Computed values

1. PtGe2 (Fm-3m): HSE03 theoretical band gap 0.00 eV [experiment: PtGe2 (Pnnm): band gap 0 eV (metallic, no gap)]
2. TiVTa2C4 (P2/m): PET-MAD-S 1.6 (machine-learned potential) energy of formation -0.79 eV per atom
3. Ca3S2Se (P-3m1), -3.6% biaxial strain in the (10-10) plane: r²SCAN theoretical smallest direct gap 3.067 eV
4. TiSi2-type TiGe2, -1.5% uniaxial strain along [001], other dimensions held: TASK density of states within about 0.2 eV of the Fermi level 0.293 states/eV per atom
5. HfNi2Si2 (I4/mmm), at 20 GPa: LDA density of states within about 0.2 eV of the Fermi level 0.508 states/eV per atom
6. 1T-HfSe2 (P-3m1), +0.8% uniaxial strain along [1-100]: HSE06+D3 lattice constant a 3.758 Å, lattice constant c 6.327 Å, density 7.253 g/cm³, mean distance to the nearest neighbour 2.660 Å, shortest distance from Se to its first shell of neighbours 2.660 Å, longest distance from Se to its first shell of neighbours 2.667 Å [experiment: unstrained HfSe2 (CdI2 type, P-3m1): a = 3.748 Å; unstrained HfSe2 (P-3m1): density 7.46 g/cm³]
7. BaSr2ZnSi2O8 (P-3m1): MACE-MPA-0 (machine-learned potential) volume 13.7 Å³ per atom
8. Al3P2Sb (I-4m2), +2% uniaxial strain along [001]: r²SCAN lowest optical phonon at the zone centre (negative if imaginary) 89.56 cm⁻¹, mean lattice thermal conductivity at 300 K 33.95 W/(m K), lattice thermal conductivity across the c axis at 300 K 39.69 W/(m K), mean lattice thermal conductivity at 300 K with a single isotope of each element 34.48 W/(m K)
9. ZnIn4P4Se (R3m): MACE-MPA-0 (machine-learned potential) energy of formation -0.32 eV per atom
10. SrIn2I4 (C2/m): r²SCAN (remark: doubtful: it includes the strain energy of another functional's geometry) energy of formation -1.25 eV per atom
11. BaCo2F6 (P-31m), +2.4% uniaxial strain along [11-20]: GGA-PBEsol volume 15.3 Å³ per atom
12. Sc4B2SbTe (P-6m2): r²SCAN energy of formation -0.62 eV per atom
13. GaB2NP2 (P3m1), on the lattice of GaB2NAs2: HSE06 theoretical smallest direct gap 1.498 eV
14. YAuO2 (R-3m): PBEsol on HSE06 bands + SOC electron mobility at 300 K (mean over directions) 83.30 cm²/(V s), electron mobility at 300 K (in the basal plane) 102.0 cm²/(V s), electron mobility at 300 K (along c) 45.95 cm²/(V s)
15. hexagonal PdTe, +1.2% uniaxial strain along [1-100]: HSE06 lowest optical phonon at the zone centre (negative if imaginary) 72.90 cm⁻¹
16. ordered Cu2Sn0.5Si0.5S3 (Cm): r²SCAN highest zone-centre vibration of the computed cell 523.2 cm⁻¹, energy of mixing from Cu2SiS3 and Cu2SnS3 in the Cmc21 structure 6.590 meV/atom
17. BiNbO4 (P-1): r2SCAN+D3(BJ)-ATM (remark: doubtful: it includes the strain energy of another functional's geometry) energy of formation -2.32 eV per atom
18. BaSrLu2Se6 (Cm): MACE-MPA-0+D3(BJ) (machine-learned potential) volume 29.8 Å³ per atom
19. stannite Cu2ZnGeSe4 (I-42m): r2SCAN+rVV10 volume 21.5 Å³ per atom [experiment: volume 21.73 Å³/atom (diffraction)]
20. LaGdCo6B4 (P6/mmm): MACE-MPA-0 (machine-learned potential) volume 11.2 Å³ per atom
21. Sr2SnPbO6 (Cm): vdW-DF theoretical band gap 0.79 eV
22. CaIn2S3O (Cm): r²SCAN (remark: without LO-TO splitting) top optical phonon 466 cm⁻¹
23. Rb2SeCl4IBr (I4mm), +1.5% shear strain between [100] and [001]: r²SCAN energy relative to the unstrained cell 0.153 meV/atom, shear stress 0.119 GPa
24. ordered LaBr2I0.5Cl0.5 (Amm2), +2.4% shear strain between [010] and [100]: HSE06 theoretical band gap 3.42 eV